Calculated properties

| formula | space group | case | method | cell volume per atom [Å^3/atom] | observed |
|---|---|---|---|---|---|
| CoNi₃GeSi₃ | Pm | +1.2% biaxial strain parallel to (001) | MACE-MPA-0 (machine-learned potential) | 12.5 | - |
| Ruddlesden-Popper Sr₂ZrO₄ | I4/mmm | at 8 GPa | PET-MAD-S 1.6 (machine-learned potential) | 14.6 | - |
| CsCu₄Se₃ (cesium copper selenide) | P4/mmm | - | PET-OMAD-S (machine-learned potential) | 20.2 | - |
| Al₃AsSb₂ | P3m1 | uniaxially strained by +1.5% along [11-20] | PET-OMat-S (machine-learned potential) | 28.1 | - |
| KBiNb₂O₆ (potassium bismuth niobium oxide) | P4/mmm | at 10 GPa | DFT (PBE) | 12.6 | - |
| Sr2CrReO6 | Fm-3m | +2.4% biaxial strain in the (110) plane | SevenNet-0 (machine-learned potential) | 12.7 | - |
| HfSi₂ (hafnium silicide) | Fddd | - | MACE-MPA-0 (machine-learned potential) | 16.1 | HfSi2 (Cmcm): volume 16.23 Å³/atom (diffraction) |
| HfWO5 | Pmn21 | -1% uniaxial strain along [001] | r2SCAN meta-GGA | 14.2 | - |
| Zr2CN | Fd-3m | - | PET-MAD-S 1.6 (machine-learned potential) | 12.6 | - |
| ordered RuCl₁.₅Br₁.₅ | Pm | - | PBE+D3(BJ) | 24.5 | - |
| ThCr2Si2-type Co₂ScSi₂ | - | - | DFT (PBE) | 13.7 | - |
| In₃As₂Sb | P3m1 | uniaxially strained by -0.75% along [11-20] | r2SCAN meta-GGA | 30.6 | - |